DFT results

C1 F1 Na1 O3 Zn1 (P-6m2), under 6 GPa by MACE-MPA-0+D3(BJ) (machine-learned potential) -> V/N 10.9 Å³ per atom
Ag2 Cu5 Mn3 (P4/mmm) by GGA-PBEsol -> V/N 13.2 Å³ per atom
Al2 O6 Pb1 Ti1 (I-42m), under 15 GPa by GGA-PBE -> V/N 9.6 Å³ per atom
K2 Nb1 O6 Sb1 (Pmm2), -1% biaxial strain parallel to (100) by PET-OMat-S (machine-learned potential) -> V/N 13.1 Å³ per atom
C7 Hf1 Ta4 W2 (R3m), +1.5% biaxial strain parallel to (0001) by r2SCAN meta-GGA -> V/N 11.3 Å³ per atom
Al2 N1 P1 (P3m1), +1% biaxial strain parallel to (0001) by PET-MAD-S 1.6 (machine-learned potential) -> V/N 15.1 Å³ per atom
ordered CdTe₀.₅Se₀.₅ (P-4m2) by PBEsol+D3(BJ) -> V/N 30.3 Å³ per atom
S2 Tl1 Y1 (R-3m) by GGA-PBEsol -> V/N 25.0 Å³ per atom
TiMo5 (P4/mmm), -1% uniaxial strain along [100] by GGA-PBE -> V/N 15.7 Å³ per atom
Ge1 Pb2 (Fm-3m) by GGA-PBEsol -> V/N 29.6 Å³ per atom
K2 O6 Sb1 Ta1 (Fm-3m) by PET-OMAD-S (machine-learned potential) -> V/N 12.6 Å³ per atom
As4 Si3 (Fd-3m) by MACE-MPA-0 (machine-learned potential) -> V/N 20.5 Å³ per atom
L12 MnNi₃ by SevenNet-0 (machine-learned potential) -> V/N 11.3 Å³ per atom [experiment: volume 11.60 Å³/atom (diffraction)]
Cr1 Fe2 (Fmmm), -0.5% biaxial strain parallel to (001) by SevenNet-l3i5 (machine-learned potential) -> V/N 11.1 Å³ per atom
Ca2RuSnO6 (I4/m) by GGA-PBE (remark: not the ground state) -> V/N 12.5 Å³ per atom
ordered MoS₀.₂₅Se₁.₇₅ (Pm), +0.75% biaxial strain parallel to (001) by GFN1-xTB (tight binding) (remark: doubtful: it relaxed to a cell whose proportions differ from the given one's by over 8%) -> V/N 20.2 Å³ per atom
Hf2 N3 V1 (Immm), AFM, alternating (110) planes by GGA-PBEsol -> V/N 10.6 Å³ per atom
H6 O4 Pb1 Zr3 (Fm-3m), under 12 GPa by PET-MAD-S 1.6 (machine-learned potential) -> V/N 10.1 Å³ per atom
AgAlSeTe (Cc), -1.2% biaxial strain in the (001) plane by GGA-PBE -> V/N 28.0 Å³ per atom
Br1 Ge3 I5 (P3m1) by DFT-LDA -> V/N 32.4 Å³ per atom
Ag6 In1 Sn1 (P4/mmm) by MACE-MPA-0 (machine-learned potential) -> V/N 19.3 Å³ per atom
Au2 In3 Sb1 (R3m), -2.25% biaxial strain parallel to (0001) by PET-OMAD-S (machine-learned potential) -> V/N 23.6 Å³ per atom
Au1 Pd1 Sn2 (P-3m1) by PET-OMat-S (machine-learned potential) -> V/N 22.2 Å³ per atom
rocksalt ZrC, +2.4% biaxial strain parallel to (110) by GGA-PBEsol -> V/N 13.2 Å³ per atom [experiment: unstrained ZrC (Fm-3m): volume 12.98 Å³/atom (298 K, diffraction)]